First-principles data

PET-MAD-S 1.6+D3(BJ) (machine-learned potential) gives At2 Cd1 (No. 166) a volume of 38 Å³/atom. Experimentally, Ag (P63/mmc) has a volume of 17.81 Å³/atom (diffraction). LDA predicts that hcp silver (No. 194) has a volume of 16 Å³/atom. r2SCAN predicts that Ca1 Cu1 Na2 S4 Y1 (No. 111) has a volume of 25 Å³/atom. r2SCAN predicts that Co2 Mn1 Zn1 (No. 225) (remark: doubtful) has a volume of 12 Å³/atom.